Na2SrSe2 [P-3m1, no. 164], (11-20) plane strained biaxially by -1% | DFT-HSE06 | mean atomic volume 27.4 Å3/atom
CBr4 [I-42m] | PET-OMAD-S+D3(BJ) (machine-learned potential) | mean atomic volume 26.8 Å3/atom [observed: CBr4 (C2/c): volume = 31.88 Å³/atom (diffraction)]
BaVMnP2 [I-4m2, no. 119], (001) plane strained biaxially by -0.75% | DFT-PBEsol (remark: doubtful) | mean atomic volume 18.5 Å3/atom
C4H9PO4Se [Pc, no. 7], under 4 GPa | rVV10 | mean atomic volume 9.0 Å3/atom
Hf3Ti3CoSeS [P-6] | r²SCAN+SOC | mean atomic volume 16.3 Å3/atom
ε-dititanium nitride [P42/mnm, no. 136], (100) plane strained biaxially by -2.4% | r²SCAN+D3(BJ) | mean atomic volume 11.8 Å3/atom [observed: unstrained Ti2N (P42/mnm): volume = 12.37 Å³/atom (diffraction)]
PbTaNbO6 [P1, no. 1] | DFT-HSE06 | mean atomic volume 14.9 Å3/atom
Hg3Zn2Se5 [Cm], +3% uniaxial strain along [100] | PET-MAD-S 1.6 (machine-learned potential) | mean atomic volume 27.0 Å3/atom
cupric oxide [P42/mmc, no. 131] | r²SCAN-L | mean atomic volume 11.0 Å3/atom [observed: CuO (C2/c): volume = 10.13 Å³/atom (diffraction)]
Cu2ZnHfS4 [P-42m, no. 111] | DFT-PBEsol | mean atomic volume 19.2 Å3/atom
ZrNiSn [Cmcm] | rev-vdW-DF2 | mean atomic volume 18.8 Å3/atom [observed: ZrNiSn (F-43m): volume = 18.91 Å³/atom (diffraction)]
MnAu2Ag6 [P-1], +1% uniaxial strain along [100] | DFT-PBEsol | mean atomic volume 16.5 Å3/atom
Ti3S5 [C2/c] | WC | mean atomic volume 17.5 Å3/atom
Pb2CdSnTe4 [R3m, no. 160], under 0.5 GPa | MACE-MPA-0 (machine-learned potential) | mean atomic volume 32.6 Å3/atom
USn [R-3m, no. 166], uniaxially strained by +0.8% along [0001] | MACE-MPA-0 (machine-learned potential) | mean atomic volume 24.0 Å3/atom
MgCd2Zn3Te6 [P3m1, no. 156] | SevenNet-l3i5 (machine-learned potential) | mean atomic volume 32.7 Å3/atom
cubic perovskite potassium magnesium chloride | SCAN+rVV10 | mean atomic volume 23.8 Å3/atom
Rb2SbSeCl5 [I4mm, no. 107] | PET-OMAD-S+D3(BJ) (machine-learned potential) | mean atomic volume 27.0 Å3/atom
ordered Sr0.5Ca0.5CuAs [P-3m1, no. 164] | DFT-r2SCAN | mean atomic volume 21.1 Å3/atom
cobalt metastannate [R-3, no. 148] | DFT-HSE06 | mean atomic volume 11.4 Å3/atom
SrAuAs [P-6m2, no. 187], (0001) plane strained biaxially by +2.4% | DFT-PBEsol | mean atomic volume 24.9 Å3/atom
FeCo3Ni3 [I4mm, no. 107] | DFT (LDA) | mean atomic volume 10.1 Å3/atom
Ti2Ta5 [R-3m, no. 166] | DFT-PBEsol | mean atomic volume 17.3 Å3/atom
TiGa2 [Cmmm, no. 65], uniaxially strained by -2.4% along [010] | DFT-PBEsol | mean atomic volume 15.0 Å3/atom
famatinite-type Cu3AsSe4 | DFT-r2SCAN | mean atomic volume 21.4 Å3/atom
ordered Ga0.625Al0.375As0.125Sb0.875 [Pmm2, no. 25] | DFT-PBEsol | mean atomic volume 27.9 Å3/atom
Rb2AgRhCl6 [Fm-3m, no. 225] | PET-OMAD-S (machine-learned potential) | mean atomic volume 24.6 Å3/atom
CaAuAs [P-6m2] | DFT-r2SCAN | mean atomic volume 22.8 Å3/atom
TiCo4Ni3 [I4/mmm], at 9 GPa | DFT-PBEsol | mean atomic volume 10.5 Å3/atom
Zr3Ti3GaBi2 [P-62m], +2.4% biaxial strain in the (0001) plane | DFT-r2SCAN | mean atomic volume 21.3 Å3/atom
BaHfSb2O8 [P-3m1] | DFT-r2SCAN | mean atomic volume 17.8 Å3/atom
Ni4Ag5 [I4/mmm] | EAM (force field) | mean atomic volume 14.9 Å3/atom